DFT results

| Compound | Symmetry | System | Method | Result | observed |
|---|---|---|---|---|---|
| GaNi$_{6}$Ta | P4/mmm, no. 123 | - | rev-vdW-DF2 | DOS within ~0.2 eV of E$_{F}$ 0.210 states/eV per atom | - |
| RuTi$_{3}$ | P4/mmm, no. 123 | - | LDA+SOC | DOS within ~0.2 eV of E$_{F}$ 1.292 states/eV per atom; average v$_{F}$ 2.754 10⁵ m/s | - |
| Au$_{3}$Fe | Pmmn, no. 59 | constrained to the TaAu$_{3}$ lattice | AM05 | DOS within ~0.2 eV of E$_{F}$ 0.822 states/eV per atom; spin polarization P close to the Fermi level -65.47 %; largest single-site spin moment (m$_{max}$) 3.153 μ_B | unstrained Au3Fe (alloy, Fm-3m): ordered moment = 3 μB (for Fe, SQUID magnetometry) |
| AlGa$_{2}$Ta | I-4m2, no. 119 | - | hybrid DFT (HSE06) | DOS within ~0.2 eV of E$_{F}$ 0.091 states/eV per atom; VRH shear modulus G 105.8 GPa; E$_{VRH}$ 255.2 GPa; c$_{11}$ 271.7 GPa; c$_{12}$ 112.6 GPa; c$_{13}$ 57.75 GPa | - |
| GaZnIr$_{2}$ | P4/mmm, no. 123 | - | DFT (PBEsol) | DOS within ~0.2 eV of E$_{F}$ 0.218 states/eV per atom; VRH shear modulus G 106.4 GPa; E$_{VRH}$ 278.7 GPa; c$_{11}$ 365.9 GPa; c$_{12}$ 185.9 GPa; c$_{13}$ 185.1 GPa | - |
| Ga$_{2}$ZnMgSr | I-4m2, no. 119 | - | DFT (r2SCAN) | DOS within ~0.2 eV of E$_{F}$ 0.372 states/eV per atom; free-carrier plasma energy averaged over all directions 5.441 eV; Drude ħω_p (ab-plane component) 4.919 eV; Drude plasma energy ħω_p along the c axis 6.358 eV; ρ$_{0λ}$ averaged over transport directions 14.41 10⁻¹⁶ Ω m²; basal-plane resistivity scaling figure of merit (ρ$_{0λ}$) 16.92 10⁻¹⁶ Ω m² | - |
| TiMo5IrAg | Pmm2, #25 | - | HSE03 | DOS within ~0.2 eV of E$_{F}$ 0.864 states/eV per atom | - |
| TaRu2Al | I-4m2 | - | hybrid DFT (HSE06) | DOS within ~0.2 eV of E$_{F}$ 0.369 states/eV per atom; average v$_{F}$ 5.651 10⁵ m/s | - |
| Ta2HfVN4 | P4mm | on the lattice of Ta2NbVN4 | DFT (PBEsol) | DOS within ~0.2 eV of E$_{F}$ 0.528 states/eV per atom | - |
| ZrNiCuZn | F-43m | - | DFT (LDA) | DOS within ~0.2 eV of E$_{F}$ 0.781 states/eV per atom; average v$_{F}$ 3.444 10⁵ m/s | - |
| ordered Hg$_{0.5}$Zn$_{0.5}$GeTe$_{2}$ | C2/m, no. 12 | - | DFT (PBEsol) | DOS within ~0.2 eV of E$_{F}$ 0.371 states/eV per atom; VRH shear modulus G 22.00 GPa; E$_{VRH}$ 58.58 GPa; Poisson's ratio (Voigt–Reuss–Hill average) 0.331; longitudinal wave velocity of the polycrystalline aggregate 3.384 km s⁻¹; S-wave velocity of the polycrystalline material 1.699 km s⁻¹ | - |
| Mo$_{2}$VZr$_{2}$ | R-3m, no. 166 | constrained to the Ti$_{2}$VMo$_{2}$ lattice | r2SCAN+SOC | DOS within ~0.2 eV of E$_{F}$ 0.945 states/eV per atom | - |